Simulation summary

C4Ge2Pb3Si3 in P3m1 was studied in r2SCAN, where its electronic DOS in a window of about ±0.4 eV centered on the Fermi energy equals 0.164 states/eV per atom.

Within LAK, LiNbS2 in P-6m2 (-1% biaxial strain in the (0001) plane) is found to have an electronic DOS in a window of about ±0.4 eV centered on the Fermi energy of 0.308 states/eV per atom.

Ge5Li13 in P-3m1 (same cell size and shape as Li13Sn5) was studied in r2SCAN, where its electronic DOS in a window of about ±0.4 eV centered on the Fermi energy equals 0.180 states/eV per atom.

Within PBEsol, ordered Ge0.75Si1.25C in Pm (under an applied pressure of 15 GPa) is found to have an electronic DOS in a window of about ±0.4 eV centered on the Fermi energy of 0.177 states/eV per atom.

CGe7 in P3m1 (+3% shear, axes [0001] and [1-100]) was studied in GFN1-xTB (tight binding), where its electronic DOS in a window of about ±0.4 eV centered on the Fermi energy equals 0.170 states/eV per atom, its strain energy E_s equals 1.243 meV per atom and its shearing stress equals 0.641 GPa.

CuFe6Sn4 in R-3m was studied in RPBE, where its electronic DOS in a window of about ±0.4 eV centered on the Fermi energy equals 0.580 states/eV per atom, its spin polarization near the Fermi level equals -22.64 % and its largest on-site spin moment equals 2.174 Bohr magnetons.

CoNi3Si4Ti4 in Pm (+2% biaxial (001) strain at constant perpendicular cell length) was studied in LDA, where its electronic DOS in a window of about ±0.4 eV centered on the Fermi energy equals 0.629 states/eV per atom, its strain energy E_s equals 13.47 meV per atom and its ⟨σ_∥⟩ (tension positive) equals 8.174 GPa.

LuRe6Sn6 in P6/mmm was studied in PBEsol, where its electronic DOS in a window of about ±0.4 eV centered on the Fermi energy equals 0.804 states/eV per atom.

Within PBE, ordered W0.5Mo0.5Al5 in P312 (biaxially strained by +2% in the (0001) plane) is found to have an electronic DOS in a window of about ±0.4 eV centered on the Fermi energy of 0.200 states/eV per atom, a strain energy E_s of 9.641 meV per atom and a ⟨σ_∥⟩ (tension positive) of 4.890 GPa.

Within PBE, Fe in I4/mmm is found to have an electronic DOS in a window of about ±0.4 eV centered on the Fermi energy of 1.281 states/eV per atom, a Hill shear modulus of 119.0 GPa, a Hill-averaged Young's modulus of 295.8 GPa, a largest on-site spin moment of 1.588 Bohr magnetons, a Poisson's ratio (Hill) of 0.243 and a longitudinal wave speed c_L in a polycrystal of 6.378 km s⁻¹. Measurements on Fe (Im-3m) find a Poisson's ratio of 0.29 (polycrystal, 295 K). Measurements on Fe (fcc, Fm-3m) find an ordered moment of 0.7 μB (for Fe, metastable fcc phase). Measurements on Fe (phase not stated) find a longitudinal speed of sound of 5950 m/s, or 5.95 km/s (polycrystal, 293 K, isotropic, unbounded solid). Measurements on Fe (α, Im-3m) find a shear modulus of 80 GPa (298 K) and a Young's modulus of 210 GPa (293 K).

Within LDA, CuNiSe2 in P3m1 is found to have an electronic DOS in a window of about ±0.4 eV centered on the Fermi energy of 0.564 states/eV per atom.

Sc5YN6 in C2/m was studied in PBEsol, where its electronic DOS in a window of about ±0.4 eV centered on the Fermi energy equals 0.042 states/eV per atom.

Within PW91, NbSi8W3 in C2/m is found to have an electronic DOS in a window of about ±0.4 eV centered on the Fermi energy of 0.223 states/eV per atom.

ordered Hf0.5Ti0.5VO4 in Cmm2 (under uniaxial strain of +2.4% in the [100] direction, other dimensions fixed) was studied in PBE, where its electronic DOS in a window of about ±0.4 eV centered on the Fermi energy equals 0.369 states/eV per atom, its largest on-site spin moment equals 1.164 Bohr magnetons and its uniaxial stress σ (positive in tension) equals 9.338 GPa.

ordered WGe0.5Si1.5 in Imma (under an applied pressure of 3 GPa) was studied in PBEsol, where its electronic DOS in a window of about ±0.4 eV centered on the Fermi energy equals 0.167 states/eV per atom.

Within PBE, MnNi3O4 in P2/m (biaxially strained by +2% in the (001) plane) is found to have an electronic DOS in a window of about ±0.4 eV centered on the Fermi energy of 0.351 states/eV per atom and a largest on-site spin moment of 4.165 Bohr magnetons.

Al8CoLu2 in P4/mmm (+2.25% shear, axes [100] and [001]) was studied in PBEsol, where its electronic DOS in a window of about ±0.4 eV centered on the Fermi energy equals 0.319 states/eV per atom, its strain energy E_s equals 1.939 meV per atom and its shearing stress equals 1.619 GPa.

CK2Si3 in R32 (same cell size and shape as Ba2Si3C) was studied in PBE, where its electronic DOS in a window of about ±0.4 eV centered on the Fermi energy equals 0.573 states/eV per atom.

Within GFN1-xTB (tight binding), NbSe8W3 in P-6m2 (biaxially strained by +1% in the (0001) plane) is found to have an electronic DOS in a window of about ±0.4 eV centered on the Fermi energy of 0.305 states/eV per atom, a strain energy E_s of 2.077 meV per atom and a ⟨σ_∥⟩ (tension positive) of 1.727 GPa.

NbO8Ru3 in Cmmm (under uniaxial strain of -3% in the [100] direction) was studied in revPBE, where its electronic DOS in a window of about ±0.4 eV centered on the Fermi energy equals 0.599 states/eV per atom, its strain energy E_s equals 7.284 meV per atom and its uniaxial stress σ (positive in tension) equals -7.924 GPa.

Within PBE, As4Sn3 in P6_3/m is found to have an electronic DOS in a window of about ±0.4 eV centered on the Fermi energy of 0.300 states/eV per atom, a C11 of 40.56 GPa, a C12 of 22.90 GPa, a C13 of 20.03 GPa, a C33 of 58.50 GPa and a C44 of -1.00 GPa.

MoN7W6 in P-6m2 was studied in PBE, where its electronic DOS in a window of about ±0.4 eV centered on the Fermi energy equals 0.512 states/eV per atom.

PdNi3GeSi in Pmma (at 6 GPa) was studied in r2SCAN, where its electronic DOS in a window of about ±0.4 eV centered on the Fermi energy equals 0.515 states/eV per atom.

Within PBE, C2SiTa in P3m1 (biaxially strained by -1% in the (10-10) plane) is found to have an electronic DOS in a window of about ±0.4 eV centered on the Fermi energy of 0.314 states/eV per atom, a strain energy E_s of 3.708 meV per atom and a ⟨σ_∥⟩ (tension positive) of -4.386 GPa.